Calculated properties

## NiAl [Pm-3m], (6 -1 1) surface, unreconstructed, vicinal to Al-ended (100), lowest-energy edge termination in PBEsol at midway chemical potentials, whose least coordinated atom is Al with 7 neighbours, with 1 fewer Al atom per period than the crystal and its terraces would have
RPBE on rescaled PBEsol geometries results
remark: not checked against measurements
E_vac − E_F: 4.0 eV

## bare tetragonal W2N(001), of the β-Mo2N type, in the lower form that is left once adsorbed atomic Cl is removed
r²SCAN+rVV10 results
remark: the surface is metastable, as it has a lower form
E_vac − E_F: 3.8 eV

## iridium [#225], (1 1 1) face, unreconstructed surface
DFT-PBEsol results
remark: not checked against measurements
E_vac − E_F: 5.7 eV
expt.: Ir (fcc, Fm-3m): work function = 5.76 eV ((111) face, listed as experimental)

## WAl5 [#182], (10-12) face, outer planes as cut: Al2/AlW/Al2/AlW at depths of 0.0/0.5/1.0/1.5 Å
optB88-vdW//rev-vdW-DF2 results
remark: not checked against measurements
E_vac − E_F: 4.3 eV

## silver [#225], (1 1 1) face, unreconstructed surface
DFT-PBEsol results
remark: not checked against measurements
E_vac − E_F: 4.6 eV
expt.: work function = 4.5 eV (single crystal, (111) face, 298 K, UPS secondary electron cutoff)

## aluminum [#225], (3 3 1) face, off-cut from (111), not reconstructed
DFT-PBEsol results
remark: not checked against measurements
E_vac − E_F: 4.1 eV
expt.: Al (α-Al, fcc, Fm-3m): work function = 4.28 eV

## Rh2Si [#62], (1 0 2) face, outer planes as cut: Rh/Rh/Rh/Rh at depths of 0.0/0.2/0.3/0.5 Å, axes: 5.5 × 3.9 × 7.4 Å
optB88-vdW//rev-vdW-DF2 results
remark: not checked against measurements
E_vac − E_F: 5.0 eV

## iodine adsorbed on Cu(100) at a coverage of 0.25 monolayer
RPBE results
remark: the added element's arrangement is assumed
E_vac − E_F: 4.4 eV